{"compound": "LaMnSbO6", "space_group": "P312", "method": "r2SCAN+U", "magnetic moment per atom [μB/atom]": 0.00}
{"compound": "copper selenite", "space_group": "P21/c", "experimental value": "CuSeO3 (Pnma): saturation moment per atom 0.14 μB (powder, magnetometry)", "method": "r2SCAN+rVV10", "magnetic moment per atom [μB/atom]": 0.00}
{"compound": "Ba4CaMn2MoO12", "space_group": "R3m", "method": "r2SCAN+U", "magnetic moment per atom [μB/atom]": 0.00}
{"compound": "double perovskite Ba2YbTaO6", "method": "r2SCAN meta-GGA", "magnetic moment per atom [μB/atom]": 0.10}
{"compound": "La2Co2O3Se2", "space_group": "I4/mmm", "method": "r2SCAN meta-GGA", "magnetic moment per atom [μB/atom]": 0.00}
{"compound": "LaVOS2", "space_group": "C2/m", "method": "r2SCAN meta-GGA", "magnetic moment per atom [μB/atom]": 0.00}
{"compound": "GdTa3O9", "space_group": "C2/m", "method": "r2SCAN meta-GGA", "magnetic moment per atom [μB/atom]": 0.00}
{"compound": "orthorhombic Ti3Sn", "method": "r2SCAN meta-GGA", "magnetic moment per atom [μB/atom]": 0.00}